Computed values

Cd₃AlO₄ (space group I4̄2m, No. 121) / r²SCAN / volume per atom 15 Å3/atom
Tl₃P₁₁ (space group Pbcn, No. 60) / r²SCAN / r2SCAN high-frequency relative permittivity 8.15
TiTe₅ (space group Cmcm, No. 63) / r²SCAN / majority-minus-minority spin polarisation of the current 0.00 % / min. plasma freq. over all directions 0.34 eV / plasma frequency maximized over polarization directions 2.88 eV / ρ × λ 58.4 10⁻¹⁶ Ω m² / resistivity times electron mean free path along the axis where the product is smallest 35.9 10⁻¹⁶ Ω m² / root-mean-square Fermi speed ⟨v_F²⟩^(1/2) 5.64 10⁵ m/s
PbZn₂SiN₄ (space group Pmn2₁, No. 31) / Boltzmann equation in the hybrid HSE06 / relative coherence contribution to the lattice thermal conductivity at 300 K (BTE, HSE06) 0.43 % / κL anisotropy (max/min) at 300 K from the HSE06 phonon BTE 1.28 / HSE06-BTE phonon thermal conductivity at 300 K, minimised over all directions 25.42 W/m·K / average phonon linewidth-to-frequency ratio at 300 K from the Boltzmann transport equation with HSE06 0.76 % / κl,avg (HSE06, T = 300 K) 29.6 W/m·K
MgCd4Se5 (space group I-4), temperature: 300, mass of: Se, mass: 32.1 / Boltzmann equation in r²SCAN+rVV10, with Se's mass set to 32.1 / directionally averaged κL at 300 K from the r2SCAN phonon BTE with one element's mass altered 5.20 W/m·K / largest eigenvalue of κ_lat (r2SCAN, phonon BTE, T = 300 K, one element's mass altered) 5.56 W/m·K / lattice thermal conductivity along the least conductive direction at 300 K (BTE, r2SCAN, one element's atomic mass modified) 4.47 W/m·K / κ_lat anisotropy ratio (max/min) at 300 K from the r2SCAN phonon BTE with mass substitution on a single element 1.24 / mean phonon thermal conductivity of the isotopically pure crystal at 300 K from the Boltzmann transport equation in r2SCAN, with the mass of one element altered 5.29 W/m·K / r²SCAN BTE mode-averaged phonon linewidth normalized by frequency at 300 K with mass substitution on one element 1.27 %
AlVO₄ (space group P1̄, No. 2) / r²SCAN / largest eigenvalue of κ_lat (r2SCAN, phonon BTE, T = 300 K) 9.22 W/m·K
ThRh₄Zn₃ (space group R3̄m, No. 166) / r²SCAN / modulus of rigidity (G) 36 GPa / E 101 GPa
Mg₂ZnS₃ (space group Cmc2₁, No. 36) / HSE / volume per atom 22 Å3/atom
Ba₃Mo₂O₇ (space group I4/mmm, No. 139) / HSE06, on the structure from r²SCAN+U / electronic contribution to the dielectric constant 5.92
ZrNbPt₆ (space group P4/mmm, No. 123) / isotropic Eliashberg theory in PBEsol, with spin-orbit coupling / isotropic Migdal–Eliashberg critical temperature including the spin-orbit interaction 0.0 K
Hg2SnSiAs4 (space group I-4) / r²SCAN / modulus of rigidity (G) 29 GPa / E 75 GPa
Sr₆YSc(BO₃)₆ (space group R3̄, No. 148) / r²SCAN / volume per atom 13 Å3/atom [experimental value: volume 12.62 Å³/atom (diffraction)]
AgGa5Te8 (space group P-42m), temperature: 600, bands: hse06, carriers: electrons, doping: 19 / strained cells' stresses (r²SCAN+rVV10) / longitudinal modulus CL as entered in AMSET 60 GPa
Ac3AlSe6 (space group Cmc21) / r²SCAN / r2SCAN high-frequency relative permittivity 5.60
InGeTe3 (space group R-3), temperature: 600, bands: hse06, carriers: holes, doping: 19 / derived from AMSET without the carriers' screening of phonons (r²SCAN's bands fitted to HSE06's, with spin-orbit coupling), and from the phonons' Boltzmann equation (r²SCAN+rVV10) / maximum p-type thermoelectric figure of merit at 600 K (κL scaled from 300 K) 0.682
Y₄TeS₂ (space group R3̄m, No. 166) / r²SCAN+rVV10 (remark: the magnetic order is undecided) / highest magnetic moment on any atom 0.04 Bohr magnetons / magnetisation μ0M 0.01 T / absolute DOS spin polarization at EF 50 % / min(E_non-FM) − EFM 3 meV per magnetic atom
MgFeAl₆Si₂O₁₂(BO₃)₂ (space group Pmc2₁, No. 26) / r²SCAN+U / modulus of rigidity (G) 85 GPa / E 215 GPa
K2Zn3O4 (space group C2/c) / HSE / lattice contribution to the a-axis thermal conductivity at 300 K (HSE06 + BTE) 2.01 W/m·K / bb component of the lattice thermal conductivity tensor at 300 K (BTE with HSE06 force constants) 2.11 W/m·K / HSE06 lattice thermal conductivity κ_lat in the c direction at 300 K from the phonon Boltzmann equation 3.34 W/m·K / cutoff MFP giving half of the total lattice thermal conductivity at 300 K by the BTE with the HSE06 hybrid functional 14.3 nm / isotopically pure mean κL at 300 K (HSE06, BTE) 2.50 W/m·K / Γ_4ph/Γ_total of heat-carrying modes (300 K, BTE, HSE06) 9.3 %
Ca₂InGe₂ (space group P4/mbm, No. 127) / r²SCAN / volume per atom 24 Å3/atom
(1 0 3) Mg₂HgZnS₄ surface (space group I4̄2m, No. 121) / r²SCAN / surface energy γ 0.7 J m⁻²
TaV₂C (space group C2/m, No. 12) / phonons alone in r²SCAN, at 300 K / mean free path of conduction electrons at 300 K with the r2SCAN meta-GGA 4.6 nm
MgAg₅ (space group P6̄2m, No. 189) / r²SCAN, intrinsic part, bands filled at 300 K / collinear spin Hall conductivity from r2SCAN with spins parallel to the spin current 25 ħ/e S/cm / intrinsic spin Hall conductivity calculated with r²SCAN 100 ħ/e S/cm
Heusler Ni₂ZrAl / r²SCAN, from the Fermi surface / average plasma frequency ωp 4.57 eV
LiCd2InS4 (space group Cm) / r²SCAN+rVV10 / net magnetic moment μ 0.0 μ_B/atom